At the EAM (force field) level, Pd$_{2}$Pt [P$\bar{3}$m1, No. 164] (under biaxial strain of +3% in the (0001) plane) shows a volume of 15.1 Å³ per atom.
According to LDA, Al$_{3}$Ga$_{2}$As$_{5}$ [Cm, No. 8] (uniaxially strained by -1.6% along [100]) has a volume of 22.1 Å³ per atom.
At the AM05 level, AlIn$_{4}$Sb$_{5}$ [I$\bar{4}$m2, No. 119] shows a volume of 33.8 Å³ per atom.
According to PET-MAD-S 1.6+D3(BJ) (machine-learned potential), CsGeSe3 [P-1] has a volume of 32.6 Å³ per atom. In experiments on CsGeSe3 (Pna21), the volume is 34.02 Å³/atom (293 K, diffraction).
At the PET-OMAD-S (machine-learned potential) level, Mo$_{2}$VNb [Fm$\bar{3}$m, No. 225] shows a volume of 15.2 Å³ per atom.
At the r2SCAN+D3(BJ) level, MoHgO$_{4}$ [C2/c, No. 15] shows a volume of 13.6 Å³ per atom. When it is measured, the volume is 13.58 Å³/atom (diffraction).
At the HISS level, Al$_{3}$Co$_{2}$Ti [P4/mmm, No. 123] shows a volume of 12.5 Å³ per atom.
At the r2SCAN+rVV10 level, Ge$_{2}$Bi$_{2}$STe$_{4}$ [R3m, No. 160] shows a volume of 29.9 Å³ per atom.
According to HSE06, SnPtNb$_{6}$ [Pm$\bar{3}$, No. 200] has a volume of 17.7 Å³ per atom.
According to HSE12s, MoP$_{2}$ [Cmc2$_{1}$, No. 36] has a volume of 14.3 Å³ per atom.
At the r2SCAN+D3(BJ) level, H2AlCl5 [P1] shows a volume of 23.1 Å³ per atom.
At the LDA level, TiGeO$_{4}$ [Cmmm, No. 65] (at a pressure of 10 GPa) shows a volume of 9.4 Å³ per atom.
At the HSE06 level, K2Li2SeTe [P4mm] shows a volume of 27.2 Å³ per atom.
According to optB88-vdW, SnGeSiO6 [P312] has a volume of 9.9 Å³ per atom.
At the rVV10 level, RhBr$_{3}$ [C2/m, No. 12] (at a pressure of 2 GPa) shows a volume of 24.9 Å³ per atom.
According to HSE06, LaInF4 [C2/c] has a volume of 23.0 Å³ per atom.